Q: What does diffusion Monte Carlo on cohesion (with LDA's fixed nodes, against r²SCAN) give for KSbP2S6 in #4?
A: The change in cohesive energy on going from DFT to diffusion QMC is 0.00 eV atom⁻¹.

Q: What does r2SCAN give for Mn8Co in #139?
A: The energy released on N2 uptake is 3.10 eV per molecule and the first-step N2 uptake by mass is 4.2 %.

Q: What does r2SCAN give for NdNiGe2 in #63?
A: The K_0 is 106 GPa.

Task: estimate the r²SCAN+rVV10 result for Ag2HgTeBr2 in #36.
Answer: magnetic moment 0.00 μB per atom

Task: estimate the r²SCAN+rVV10 result for In5P3S3 in #8.
Answer: enthalpy of formation -0.50 eV atom⁻¹

Q: What does r2SCAN give for Rb7O3F in #63?
A: The theoretical density is 3.73 g/cc, the decomposition energy ΔE_d (compound minus competing phases) is 36 meV atom⁻¹ and the cohesive energy per atom is 2.68 eV atom⁻¹.

Task: estimate the r²SCAN+rVV10 result for ZnAlSbTe in #31.
Answer: V/N 28.7 Å^3/atom

Task: estimate the r2SCAN result for the FeGaGe(010) surface in #70.
Answer: surface energy γ 1.07 J/m^2

Q: What does r2SCAN give for K2BaSb2O7 in #139?
A: The theoretical density is 5.38 g/cc, the decomposition energy ΔE_d (compound minus competing phases) is 44 meV atom⁻¹ and the cohesive energy per atom is 4.37 eV atom⁻¹.

Task: estimate the r²SCAN+DMFT at 600 K with a fixed double counting result for MoSi2-type FeAl2 in #139 (double counting: fixed, kelvin: 600).
Answer: magnetic-ion share of the DMFT DOS at the gap edge where that share is smaller (0 if gapless or if a wide band sets the gap) 0.00 %

Q: What does r2SCAN give for CaLa2Bi2 in #127?
A: The magnetic moment is 0.00 μB per atom.

Task: estimate the r²SCAN+rVV10 result for the Ag2I3Br(20-1) surface in #11.
Answer: surface energy γ 0.20 J/m^2

Q: What does the RPA on formation and cohesion (on r²SCAN's orbitals) give for Y2Hf2N3 in #12?
A: The E_coh (RPA) is 6.66 eV atom⁻¹ and the formation energy E_f at the RPA level is -1.58 eV atom⁻¹.

Task: estimate the r²SCAN+U result for MnSbO3 in #62.
Answer: enthalpy of formation -1.64 eV atom⁻¹

Q: What does the RPA on formation and cohesion (on r²SCAN's orbitals) give for TiP2 in Pnma (remark: from hcp Ti)?
A: The formation energy E_f at the RPA level is -0.83 eV atom⁻¹.

Task: estimate the the RPA on formation and cohesion (on r²SCAN's orbitals) result for Nb4AlC2 in #194.
Answer: formation energy E_f at the RPA level -0.60 eV atom⁻¹ and E_coh (RPA) 7.07 eV atom⁻¹

Q: What does r2SCAN give for ZrFe3Ge2 in #191?
A: The E_AFM − E_FM at the same geometry is -105.9 meV per magnetic atom, the change in E_AFM − E_FM per 1% volume expansion is 1.45 meV per magnetic atom, the excess volume ΔV/V of the FM configuration over the antiparallel configuration is 0.54 % and the ratio of local moment magnitudes in the ferromagnetic state to those in the antiferromagnetic state is 1.02.

Task: estimate the r2SCAN result for Fe3Pd8 in #12.
Answer: K_0 184 GPa

Q: What does diffusion Monte Carlo on cohesion (with LDA's fixed nodes, against r²SCAN+rVV10) give for SiP4Se8 in #216?
A: The change in cohesive energy on going from DFT to diffusion QMC is -0.28 eV atom⁻¹.

Q: What does r²SCAN+rVV10 give for the TiVP(112) surface in #62?
A: The surface energy γ is 2.61 J/m^2.

Task: estimate the r²SCAN+U result for fresnoite-type Cs2V3O8.
Answer: V/N 18.6 Å^3/atom
Experiment gives it a volume of 18.47 Å³/atom (294 K, diffraction).

Task: estimate the r2SCAN result for Ba3FeSbO7 in #107.
Answer: V/N 15.1 Å^3/atom

Q: What does r2SCAN give for MgMnN2 in #62?
A: The largest local moment is 2.46 Bohr magnetons, the spontaneous magnetization is 0.00 T and the FM stabilisation energy against the most favourable competing order is -27 meV per magnetic atom.

Q: What does r2SCAN give for cadmium tetraphosphide (CdP4) in #14?
A: The V/N is 20.7 Å^3/atom.
As measured, CdP4 (P21/c) has a volume of 20.67 Å³/atom (diffraction).